DFT results

GGA-PBE predicts that Ba2AlTaO6 (P4/mmm) has an elastic stiffness constant C33 of 211.6 GPa, an elastic stiffness constant C44 of 118.2 GPa, a Poisson's ratio (Hill) of 0.226, a speed of sound (longitudinal, polycrystalline) of 6.362 km s⁻¹, a transverse elastic wave velocity in the polycrystal of 3.786 km s⁻¹ and a Debye temperature from elastic wave velocities of 528.7 K. AM05 predicts that Zn2SSe (P-4m2) has an elastic stiffness constant C33 of 95.93 GPa, an elastic stiffness constant C44 of 43.46 GPa, a Poisson's ratio (Hill) of 0.299, a speed of sound (longitudinal, polycrystalline) of 4.804 km s⁻¹, a transverse elastic wave velocity in the polycrystal of 2.572 km s⁻¹ and a Debye temperature from elastic wave velocities of 310.3 K. GGA-PBEsol predicts that Zn4ZrP2As2 (P4/mmm) has an elastic stiffness constant C33 of 174.0 GPa and an elastic stiffness constant C44 of 24.98 GPa. GGA-PBE gives YAl2N3 (P-3m1) an elastic stiffness constant C33 of 475.4 GPa, an elastic stiffness constant C44 of 118.8 GPa, a Poisson's ratio (Hill) of 0.259, a speed of sound (longitudinal, polycrystalline) of 8.529 km s⁻¹, a transverse elastic wave velocity in the polycrystal of 4.865 km s⁻¹ and a Debye temperature from elastic wave velocities of 734.5 K. GGA-PBE predicts that Pt4Pd (R-3m) has an elastic stiffness constant C33 of 320.2 GPa and an elastic stiffness constant C44 of 42.49 GPa. DFT-LDA predicts that Ga3NAs2 (P3m1) has an elastic stiffness constant C33 of 193.7 GPa, an elastic stiffness constant C44 of 41.93 GPa, a Poisson's ratio (Hill) of 0.300, a hardness (Vickers, empirical estimate) of 6.234 GPa, a speed of sound (longitudinal, polycrystalline) of 5.058 km s⁻¹ and a transverse elastic wave velocity in the polycrystal of 2.702 km s⁻¹. GGA-PBEsol gives SiGe (P3m1) an elastic stiffness constant C33 of 187.2 GPa and an elastic stiffness constant C44 of 42.87 GPa. DFT-LDA predicts that rutile GeO2 (P42/mnm) has an elastic stiffness constant C33 of 564.4 GPa, an elastic stiffness constant C44 of 152.4 GPa, a Poisson's ratio (Hill) of 0.262, a speed of sound (longitudinal, polycrystalline) of 8.380 km s⁻¹, a transverse elastic wave velocity in the polycrystal of 4.759 km s⁻¹ and a Debye temperature from elastic wave velocities of 751.8 K. Measurements on it find a C33 of 599.4 GPa (single crystal, ultrasonics), a C44 of 161.5 GPa (single crystal, ultrasonics), a Poisson's ratio of 0.26 (tetragonal), a longitudinal speed of sound of 8.56 km/s (rutile, 298 K), a transverse speed of sound of 4.9 km/s (rutile, 298 K) and a Debye temperature of 773.3 K (rutile, 293 K, from elastic constants, Hill average of single-crystal elastic constants, ultrasonic pulse).